Simulation summary

PET-MAD-S 1.6 (machine-learned potential) run on InAl2GaAsBi3 (Pm) (remark: without LO-TO splitting) finished: top zone-centre optical mode = 311 cm⁻¹
DFT-PBEsol run on MnF3 (Pm-3m) (remark: without LO-TO splitting) finished: top zone-centre optical mode = 512 cm⁻¹
DFT-r2SCAN run on Na2TlSbSe4 (I-42m) (remark: without LO-TO splitting) finished: top zone-centre optical mode = 251 cm⁻¹
PET-OMat-S (machine-learned potential) run on Zr2Co (I4/mcm) (remark: without LO-TO splitting) finished: top zone-centre optical mode = 197 cm⁻¹
DFT-HSE06 run on ordered Ba0.5Sr0.5CaOSe (P3m1), fixed BaSrCa2O2S2 cell (remark: without LO-TO splitting) finished: top zone-centre optical mode = 586 cm⁻¹
DFT-PBEsol run on SrTe (P63/mmc), at 1.5 GPa (remark: without LO-TO splitting) finished: top zone-centre optical mode = 171 cm⁻¹
DFT (LDA) run on Pb3SnSeTe3 (P4/mmm) (remark: without LO-TO splitting) finished: top zone-centre optical mode = 122 cm⁻¹
PET-OMAD-S (machine-learned potential) run on Au3GaAlSb5 (R3m) (remark: without LO-TO splitting) finished: top zone-centre optical mode = 308 cm⁻¹
DFT (LDA) run on SrAg2S2 (P-3m1) (remark: without LO-TO splitting) finished: top zone-centre optical mode = 271 cm⁻¹
DFT (LDA) run on ordered SrS0.75Se0.25 (Pm-3m) (remark: without LO-TO splitting) finished: top zone-centre optical mode = 209 cm⁻¹
r2SCAN+rVV10 run on CuZnBi (Cmcm) (remark: without LO-TO splitting) finished: top zone-centre optical mode = 231 cm⁻¹
MACE-MPA-0 (machine-learned potential) run on pyrite-type PbO2 (remark: without LO-TO splitting) finished: top zone-centre optical mode = 511 cm⁻¹ [lab value: PbO2 (P42/mnm): highest zone-centre phonon 653 cm⁻¹ (Raman)]